BaB6 [Pm-3m]
functional: vdW-DF-cx
energy of formation: -0.47 eV per atom
experiment: formation enthalpy -79.6 kcal/mol (298 K)

thenardite-type Ag2SO4
functional: SCAN
energy of formation: -0.99 eV per atom
experiment: formation enthalpy -716 kJ/mol, or -1.06 eV/atom (298.15 K, evaluated thermochemical table)

Fe3Al2Si3O12 [Ia-3d]
functional: HSE06 hybrid DFT
energy of formation: -2.57 eV per atom
experiment: formation enthalpy -1267.2 kcal/mol (almandine)

Heusler Pd2MnSn
functional: rev-vdW-DF2
energy of formation: -0.38 eV per atom

tetragonal U3Si
functional: revPBE+D3
energy of formation: -0.29 eV per atom
experiment: formation enthalpy -22 kcal/mol, or -0.239 eV/atom (298 K)

antifluorite Li2S [Fm-3m]
functional: vdW-DF2
energy of formation: -1.57 eV per atom
experiment: formation enthalpy -441 kJ/mol (298 K)

UN [Fm-3m]
functional: AM05
energy of formation: -1.26 eV per atom
experiment: formation enthalpy -288.9 kJ/mol (give or take 0.061, by oxide melt solution calorimetry)

monoclinic NiWO4
functional: RPBE
energy of formation: -1.53 eV per atom
experiment: formation enthalpy -270.9 kcal/mol (298 K)

LaPt [Cmcm]
functional: SCAN
energy of formation: -1.39 eV per atom
experiment: formation enthalpy -199 kJ/mol (298 K, high temperature calorimetry)

HoIr [Pm-3m]
functional: rVV10
energy of formation: -0.89 eV per atom
experiment: formation enthalpy -161 kJ/mol, or -0.836 eV/atom (298 K, high temperature calorimetry)

chalcopyrite AgAlSe2
functional: vdW-DF2
energy of formation: -0.73 eV per atom

A15 Cr3Ga [Pm-3n]
functional: revPBE+D3
energy of formation: -0.09 eV per atom
experiment: formation enthalpy -47.2 kJ/mol, or -0.1223 eV/atom (powder, 298 K, direct synthesis calorimetry)